With PBEsol, we obtain for K3W4O12 (Im-3m) (+1% uniaxial strain along [001]) a cell volume per atom of 12.4 Å3/atom.

With PBEsol, we obtain for LiMg14BiO16 (P4/mmm) (-1% biaxial strain in the (001) plane) a cell volume per atom of 9.8 Å3/atom.

With CHGNet 0.3.0+D3(BJ) (machine-learned potential), we obtain for perovskite KNiF3 (Pm-3m) a cell volume per atom of 13.1 Å3/atom.

Calculations on Heusler LaAg2In (ε_biax = -1.5% in the (110) plane) with r2SCAN yield a cell volume per atom of 23.0 Å3/atom. In the lab, unstrained LaAg2In (Fm-3m) shows a volume of 22.90 Å³/atom (diffraction).

Calculations on ZrMoC2 (R-3m) (-2.4% uniaxial strain along [0001]) with LDA yield a cell volume per atom of 11.0 Å3/atom.

With PET-OMat-S (machine-learned potential), we obtain for orthorhombic Li2CoCl4 (Cmmm, no. 65) (uniaxial strain ε = +1.6% along [100]) a cell volume per atom of 19.6 Å3/atom.

With PBEsol, we obtain for monoclinic Hf3ZrCN3 (Pm, no. 6) (uniaxial strain ε = +0.8% along [100]) a cell volume per atom of 11.7 Å3/atom.

Calculations on trigonal Hg3Se2Te (P3m1, no. 156) with r2SCAN yield a cell volume per atom of 31.5 Å3/atom.